DFT results

With GLLB-SC, we obtain for HfSnO4 (hafnium tin oxide) (#119) ((110) in-plane biaxial strain of +1.6%) a calculated direct band gap of 5.915 eV.
Calculations on Na3Ag3Sb2 (sodium silver antimonide) (#166) (uniaxially strained by +2% along [0001]) with r2SCAN0 yield a calculated direct band gap of 1.934 eV, a strain energy Es of 1.293 meV/atom and an axial stress under uniaxial loading (tensile positive) of 0.781 GPa.
Calculations on ordered Mg0.75Cd0.25S0.25Se0.25Te0.5 (#8) with r2SCAN+D3(BJ) yield a calculated direct band gap of 2.065 eV.
Calculations on AgGaSe2 (silver gallium selenide) (#115) (keeping the AgAlSe2 lattice) with HSE06 yield a calculated direct band gap of 0.970 eV. In experiments on unstrained AgGaSe2 (I-42d), the band gap is 1.8 eV.
Calculations on ordered Cd0.25Mg0.75S0.75Se0.25 (#160) with HSE06 yield a calculated direct band gap of 3.248 eV and a hole conductivity effective mass (directional harmonic mean) of 0.686 m₀.
With HSE06, we obtain for NaGaSe2 (sodium gallium selenide) (#122) a calculated direct band gap of 2.849 eV and a hole conductivity effective mass (directional harmonic mean) of 0.530 m₀.
With r2SCAN0, we obtain for GaAl2B2Sb5 (R3m) a calculated direct band gap of 1.017 eV.
With HSE06, we obtain for ordered In0.25Ga0.5Al0.25P (#115) ((001) in-plane biaxial strain of +1%) a calculated direct band gap of 2.151 eV.
Calculations on CuAgBa2Te2F2 (#115) (2 GPa) with mTASK yield a calculated direct band gap of 2.272 eV.
Calculations on La2SrS2F4 (#139) (+1% (001) biaxial strain, out-of-plane dimension fixed) with rMGGAC yield a calculated direct band gap of 2.495 eV.
With HSE06, we obtain for Rb2SeF6 (#225) a calculated direct band gap of 5.798 eV.
With HSE06, we obtain for ordered In0.5Al0.5N (#31) (uniaxially strained by -1.6% along [010]) a calculated direct band gap of 2.294 eV. In experiments on In0.5Al0.5N (alloy, wurtzite, P63mc), the optical gap is 2.56 eV (film, sputtered on sapphire, degenerate n-type 10^20-10^21 cm-3, Burstein-Moss shifted).
With HSEsol, we obtain for ordered Mg0.5Hg0.5Se0.75Te0.25 (#156) (+2% (0001) biaxial strain, out-of-plane dimension fixed) a calculated direct band gap of 0.729 eV, a strain energy Es of 7.937 meV/atom and a half-trace of the in-plane stress tensor (compression negative) of 2.122 GPa.
Calculations on CrNiF6 (chromium nickel fluoride) (#148) with LAK yield a calculated direct band gap of 0.447 eV.
Calculations on SrCa2O3 (strontium calcium oxide) (#164) (6 GPa) with r2SCAN+rVV10 yield a calculated direct band gap of 4.117 eV.
Calculations on Rb2BaSn2Te4 (rubidium barium tin telluride) (#12) with HSE06 yield a calculated direct band gap of 1.113 eV.
Calculations on TeSe2 (C2/m) (-4.5% biaxial strain in the (100) plane, other dimensions held) with PBEsol+D3(BJ) yield a calculated direct band gap of 0.586 eV.
With DD-RSH-CAM, we obtain for MgZnTe2 (P-4m2) a calculated direct band gap of 2.999 eV.
With GGA-PBEsol, we obtain for Sr2BeN2 (strontium beryllium nitride) (#139) a calculated direct band gap of 0.861 eV.
With HSE06, we obtain for SiGe (P-6m2) (-0.5% biaxial strain in the (0001) plane) a calculated direct band gap of 1.258 eV, a strain energy Es of 0.786 meV/atom and a half-trace of the in-plane stress tensor (compression negative) of -1.113 GPa.
Calculations on K3NbO4 (potassium niobium oxide) (#44) with r2SCAN0 yield a calculated direct band gap of 5.255 eV.
Calculations on Al5P2AsBi2 (I-4m2) (on the lattice of Al5P2AsSb2) with HISS yield a calculated direct band gap of 1.148 eV.
Calculations on TeO2 (#43) (+3% (001) biaxial strain, out-of-plane dimension fixed) with PBE0 yield a calculated direct band gap of 5.646 eV. In experiments on unstrained TeO2 (alpha-TeO2 (paratellurite), P41212), the smallest direct gap is 3.79 eV (powder, diffuse reflectance spectroscopy).
With mBEEF, we obtain for ordered Mg0.5Zn0.5O (#166) (under +1.8% shear between [0001] and [11-20]) a calculated direct band gap of 3.692 eV. In experiments on Mg0.5Zn0.5O (alloy, P63mc), the band gap is 4.5 eV (film).
With HSE06+D3(BJ), we obtain for PtHf2Se3Te3 (#8) a calculated direct band gap of 0.833 eV.
With HLE17, we obtain for ordered Ge0.75Si0.25O2 (#148) a calculated direct band gap of 1.966 eV.
With HSE06, we obtain for ordered Sn0.25Si0.375Ge0.375 (#6) (uniaxially strained by +1% along [001]) a calculated direct band gap of 0.515 eV.
With r2SCAN0, we obtain for Al4NAs2Sb (#121) (0.5 GPa) a calculated direct band gap of 2.562 eV.
Calculations on HfAu2Cl2Br4 (#12) with HSE06 yield a calculated direct band gap of 2.780 eV.
Calculations on ordered W0.75Mo0.25Se2 (#187) ((0001) in-plane biaxial strain of +1.2%) with GFN1-xTB (tight binding) (remark: doubtful: it relaxed to a cell whose proportions differ from the given one's by over 8%) yield a calculated direct band gap of 1.183 eV.
With DD-RSH-CAM, we obtain for ZrMgTeO6 (#149) ((11-20) in-plane biaxial strain of +3%) a calculated direct band gap of 6.067 eV.
With DD-r2SCANH, we obtain for GeBiTe3 (#148) (keeping the SiBiTe3 lattice) a calculated direct band gap of 0.975 eV.